Simulation summary

Formula & Symmetry & Case & Theory & Result & experiment \\
\hline
CsOsO4 & I4_1/a, #88 & - & r2SCAN meta-GGA & atomic volume 21.6 Å³ per atom & - \\
LiPF6 & R3, #146 & - & r2SCAN meta-GGA & heat of formation -2.95 eV per atom & LiPF6 (R-3): formation enthalpy -2296 kJ/mol, or -2.975 eV/atom (298.15 K) \\
RaPdF4 & P4_2/mmc, #131 & - & r2SCAN+rVV10 & computed VBM–CBM gap 1.21 eV & - \\
Rb2Ni3S4 & Fmmm & - & HSE06 hybrid DFT & computed VBM–CBM gap 2.27 eV & - \\
CaPdF4 & I4/mcm, #140 & - & r2SCAN meta-GGA & heat of formation -2.82 eV per atom & - \\
MnPdAu2 & I4/mmm & - & DFT (PBE) & total magnetic moment per atom 1.10 μ_B/atom & - \\
Hf12Co2Be4Sn & Immm & no spin & r2SCAN meta-GGA & calculated density 11.62 g/cc; E_coh 5.56 eV per atom; DOS at the Fermi level 0.769 per eV per atom & - \\
CI4 & I-42m, #121 & - & r2SCAN+rVV10 & total magnetic moment per atom 0.00 μ_B/atom & - \\
Cu2CdO2 & I-42d, #122 & - & r2SCAN meta-GGA & total magnetic moment per atom 0.00 μ_B/atom & - \\
CsTaI6 & R-3m & - & r2SCAN+rVV10 & total magnetic moment per atom 0.00 μ_B/atom & - \\
C3H3S2I & P-1, #2 & - & r2SCAN+D4 & total magnetic moment per atom 0.00 μ_B/atom & - \\
FeZrO3 & R-3, #148 & - & r2SCAN+rVV10 & atomic volume 11.6 Å³ per atom & - \\
Cs4SrMnTe4 & I222, #23 & - & DFT (PBE) & maximum magnetic moment on an individual atom 4.26 μ_B; spontaneous magnetization 0.00 T; energy gain of the FM state over the most stable alternative spin configuration -2 meV per magnetic atom & - \\
CsNaSiF6 & F-43m & - & r2SCAN0 & heat of formation -3.41 eV per atom & - \\
MoZn3 & Pm-3m & - & r2SCAN meta-GGA & atomic volume 14.0 Å³ per atom & - \\
Cs6Au3Bi & C2/m & - & DFT (PBE) & atomic volume 68.5 Å³ per atom & - \\
BaMo2(PO4)3 & Cc, #9 & - & r2SCAN+U & maximum magnetic moment on an individual atom 1.73 μ_B; spontaneous magnetization 0.00 T; energy gain of the FM state over the most stable alternative spin configuration -3 meV per magnetic atom & - \\
Cs2NiAs4 & Cccm, #66 & - & r2SCAN meta-GGA & computed VBM–CBM gap 0.34 eV & - \\
LuVO3 & Pnma & element: V & r2SCAN+U+V (U and V by linear response) & r2SCAN+U+V band gap 3.96 eV & - \\
Y2Si2O7 & P41212 & - & HSE06 hybrid DFT & computed smallest valence-to-conduction band separation at the same k-point 7.05 eV & - \\
Ti5Nb2B12 & Immm & - & r2SCAN meta-GGA & calculated density 5.30 g/cc; energy relative to competing phases 12 meV atom⁻¹; E_coh 6.87 eV per atom; DOS at the Fermi level 0.15 per eV per atom & - \\
Cd(OH)Cl·4H2O & P1, #1 & - & r2SCAN+rVV10 & heat of formation -1.10 eV per atom & - \\
MgZnMn3Ti3O12 & R3, #146 & - & r2SCAN meta-GGA & heat of formation -2.65 eV per atom & - \\
Na4LiAu3O4 & Pmn2_1, #31 & - & r2SCAN meta-GGA & atomic volume 16.4 Å³ per atom & - \\